Calculated properties

Ca2SnSb in Amm2, +0.8% biaxial strain in the (010) plane
functional: revTPSS
density of states within about 0.2 eV of the Fermi level: 0.558 states/eV per atom
mean Fermi velocity: 4.937 10⁵ m/s

Co in Im-3m
functional: DFT-LDA
density of states within about 0.2 eV of the Fermi level: 1.558 states/eV per atom
mean Fermi velocity: 2.935 10⁵ m/s
spin polarisation near the Fermi level: -79.88 %
largest spin moment on one atom: 1.627 μB
measured: Co (Im-3m): ordered moment 1.7 μB (film, for Co)

MnNi2Ge in Fm-3m, in the unit cell of MnNi2Sb
functional: DFT (PBEsol)
density of states within about 0.2 eV of the Fermi level: 0.694 states/eV per atom
mean Fermi velocity: 4.055 10⁵ m/s
spin polarisation near the Fermi level: -21.30 %
shear modulus (Hill average): 10.55 GPa
Young's modulus (Hill average): 30.48 GPa
elastic constant C11: 95.79 GPa

vanadium(III) chloride, ultrathin sheet
functional: BLYP
density of states within about 0.2 eV of the Fermi level: 0.783 states/eV per atom
spin polarisation near the Fermi level: 100 %
largest spin moment on one atom: 2.053 μB

Li2Ag4O3 in P-3m1, P = 6 GPa
functional: DFT (PBEsol)
density of states within about 0.2 eV of the Fermi level: 0.453 states/eV per atom

NiPt in R-3m, on the lattice of NiCu
functional: DFT (PBEsol)
density of states within about 0.2 eV of the Fermi level: 1.308 states/eV per atom
mean Fermi velocity: 3.836 10⁵ m/s
spin polarisation near the Fermi level: -49.14 %
largest spin moment on one atom: 0.632 μB
measured: unstrained Ni0.5Pt0.5 (alloy, Fm-3m): ordered moment 0.28 μB (for Ni, magnetic diffuse neutron scattering)

LaNiSi in I41md
functional: DFT-LDA
density of states within about 0.2 eV of the Fermi level: 0.748 states/eV per atom

Si7C in Cm
functional: GFN1-xTB (tight binding)
density of states within about 0.2 eV of the Fermi level: 0.113 states/eV per atom

ZrSnTe4, ultrathin sheet, in-plane εxx = εyy = +1%
functional: revPBE
remark: doubtful
density of states within about 0.2 eV of the Fermi level: 0.347 states/eV per atom

PtNiSi4 in R-3m, P = 2.5 GPa
functional: PW91
density of states within about 0.2 eV of the Fermi level: 0.319 states/eV per atom

Sn6PAs3 in R-3m, on the lattice of Cd6PAs3
functional: DFT (r2SCAN)
remark: doubtful
density of states within about 0.2 eV of the Fermi level: 0.344 states/eV per atom

ordered Sn0.25Si0.625Ge0.125 in P3m1
functional: revTPSS
density of states within about 0.2 eV of the Fermi level: 0.069 states/eV per atom

Co3Cu2 in C2/m
functional: AM05
density of states within about 0.2 eV of the Fermi level: 1.087 states/eV per atom
spin polarisation near the Fermi level: -68.41 %
largest spin moment on one atom: 1.542 μB

Zn4P2S in P4/mmm, on the lattice of Zn4As2S
functional: WC
remark: doubtful
density of states within about 0.2 eV of the Fermi level: 0.332 states/eV per atom

rock-salt TiN in Fm-3m
functional: RPBE
density of states within about 0.2 eV of the Fermi level: 0.435 states/eV per atom
mean Fermi velocity: 6.891 10⁵ m/s

NbPF in P-6m2
functional: r2SCAN+rVV10
density of states within about 0.2 eV of the Fermi level: 0.410 states/eV per atom

ZnIr in Pm-3m
functional: DFT (PBEsol)
density of states within about 0.2 eV of the Fermi level: 0.907 states/eV per atom
mean Fermi velocity: 4.635 10⁵ m/s
shear modulus (Hill average): 88.12 GPa
Young's modulus (Hill average): 235.4 GPa
elastic constant C11: 297.8 GPa
elastic constant C12: 208.8 GPa

B2 ruthenium monosilicide
functional: DFT (PBE)
density of states within about 0.2 eV of the Fermi level: 0.123 states/eV per atom

Ti3In2Ga3 in P-6m2
functional: DFT (PBE)
density of states within about 0.2 eV of the Fermi level: 0.796 states/eV per atom

CaCdGe in P-62m, on the lattice of CaCdPb
functional: r2SCAN+D3(BJ)
remark: doubtful
density of states within about 0.2 eV of the Fermi level: 0.122 states/eV per atom

Ca2ZnBi2 in Ibam
functional: RPBE
density of states within about 0.2 eV of the Fermi level: 0.098 states/eV per atom

MnPtNi2 in Pmm2, under biaxial strain of -1.6% in the (010) plane
functional: DFT (PBE)
density of states within about 0.2 eV of the Fermi level: 0.880 states/eV per atom
spin polarisation near the Fermi level: 2.21 %
largest spin moment on one atom: 3.375 μB
energy relative to the unstrained cell: 5.239 meV/atom
mean in-plane stress, positive in tension: -4.394 GPa

Al2Cu in C2/m, under biaxial strain of +1% in the (001) plane
functional: DFT (r2SCAN)
density of states within about 0.2 eV of the Fermi level: 0.263 states/eV per atom
energy relative to the unstrained cell: 1.181 meV/atom
mean in-plane stress, positive in tension: 1.567 GPa

TaTiS2Te2 in P-6m2
functional: DFT-LDA
density of states within about 0.2 eV of the Fermi level: 0.759 states/eV per atom

ordered W0.5Mo0.5GeSi in Cm, under biaxial strain of +1.2% in the (010) plane
functional: DFT (PBEsol)
density of states within about 0.2 eV of the Fermi level: 0.175 states/eV per atom
energy relative to the unstrained cell: 5.588 meV/atom
mean in-plane stress, positive in tension: 5.141 GPa

ReSeTe, ultrathin sheet
functional: DFT (PBE)
density of states within about 0.2 eV of the Fermi level: 0.293 states/eV per atom

ordered Hf0.5Ti0.5 in Pm-3m
functional: revPBE
density of states within about 0.2 eV of the Fermi level: 2.149 states/eV per atom
mean Fermi velocity: 3.042 10⁵ m/s

AuInSe2 in I4/mcm, in the unit cell of TlInSe2
functional: SCAN
remark: doubtful
density of states within about 0.2 eV of the Fermi level: 0.185 states/eV per atom

SnHgTeSe, ultrathin sheet, uniaxially strained in-plane by +1.5%, normal to a shortest lattice vector, remaining dimensions unchanged
functional: DFT (PBE)
remark: doubtful: the k-mesh, or the interpolation on it, may be too coarse
density of states within about 0.2 eV of the Fermi level: 0.362 states/eV per atom

gold dioxide in P42/mnm
functional: PBE+D3(BJ)
density of states within about 0.2 eV of the Fermi level: 0.313 states/eV per atom
energy relative to the Cmcm structure: -105.7 meV/atom

VMn2Sn in Fm-3m
functional: WC
remark: doubtful
density of states within about 0.2 eV of the Fermi level: 0.638 states/eV per atom
mean Fermi velocity: 2.222 10⁵ m/s
spin polarisation near the Fermi level: -89.01 %
largest spin moment on one atom: 0.826 μB

Ti3VC2N2 in Cm, under biaxial strain of -2.4% in the (001) plane
functional: optB88-vdW
density of states within about 0.2 eV of the Fermi level: 0.418 states/eV per atom